Computed values

At the DFT-LDA level, Mn5FeGe2 [Amm2] (+4.5% shear strain between [100] and [010]) shows a density of electronic states g(E) within roughly 0.2 eV on either side of the Fermi level of 1.191 states/eV per atom, a spin polarization near the Fermi level of 35.84 %, a maximum local spin moment of 1.443 Bohr magnetons, a total energy per atom referenced to zero strain of 5.476 meV atom⁻¹ and a shear stress τ of 3.408 GPa.

According to RPBE, Ba3SrO4 [Pm-3m] has a volume per atom of 21.6 Å^3/atom.

According to PET-MAD-S 1.6 (machine-learned potential), BeCd2HgTe4 [Pm] (-1.5% biaxial strain in the (010) plane) has a volume per atom of 31.1 Å^3/atom.

According to non-SCC DFTB (tight binding), SiO2 [P6222] (-1.2% uniaxial strain along [1-100]) has a volume per atom of 13.0 Å^3/atom. Measurements on unstrained SiO2 (P6222) find a volume of 13.23 Å³/atom (diffraction).

According to r2SCAN+D3(BJ), 1T-SnSSe has a volume per atom of 24.6 Å^3/atom.

At the DFT-LDA level, Na2ScBiSb [P4/nmm, No. 129] (at p = 1 GPa) shows a density of electronic states g(E) within roughly 0.2 eV on either side of the Fermi level of 0.835 states/eV per atom.

At the PET-MAD-S 1.6 (machine-learned potential) level, Ga3AlAs4 [Pm] (+2% biaxial strain in the (001) plane) shows a volume per atom of 23.6 Å^3/atom.

At the PET-OMat-S (machine-learned potential) level, InGa4Bi5 [R3m, No. 160] (remark: without LO-TO splitting) shows a top zone-centre optical mode of 170 1/cm.

At the PET-OMAD-S (machine-learned potential) level, InScN2 [I-42d, No. 122] shows a VRH shear modulus G of 42.69 GPa, an E_Hill of 115.9 GPa, a stiffness matrix element C11 of 171.2 GPa, a stiffness matrix element C12 of 116.1 GPa, a stiffness matrix element C13 of 119.8 GPa and a stiffness matrix element C33 of 170.2 GPa.

According to PET-OMat-S+D3(BJ) (machine-learned potential), ScSbSe2Te [R3m] has a stiffness matrix element C44 of 33.12 GPa.

According to GGA-PBE, Fe7Co4Ni3 [Pm] has a calculated VBM–CBM gap of 0.00 eV.

According to MACE-MPA-0 (machine-learned potential), BaAl2SnO6 [P4/mmm, No. 123] (remark: without LO-TO splitting) has a top zone-centre optical mode of 742 1/cm.

At the MACE-MPA-0 (machine-learned potential) level, CuCo3 [Cmmm, No. 65] shows a VRH shear modulus G of 91.00 GPa, an E_Hill of 236.5 GPa, a Poisson's ratio from the Hill-averaged bulk and shear moduli of 0.300, a longitudinal sound speed in the polycrystalline material of 5.968 km s⁻¹, a polycrystalline transverse sound velocity of 3.192 km s⁻¹ and a Debye temperature Θ_D from the average sound velocity of 474.8 K.

According to GFN1-xTB (tight binding), anatase TiO2 [I4_1/amd, No. 141] (ε_biax = +2% in the (001) plane) has a volume per atom of 10.3 Å^3/atom. Experimentally, unstrained TiO2 (I41/amd) has a volume of 11.37 Å³/atom (298 K, diffraction).

At the r²SCAN level, AgFeC2O6 [R-3, No. 148] (remark: not the ground state; doubtful) shows a direction-averaged hole mass m_h (harmonic mean) of 1.194 m_0.

According to GGA-PBE, W5MoN6 [P-6m2, No. 187] (ε_biax = +1.5% in the (0001) plane) has a volume per atom of 10.6 Å^3/atom.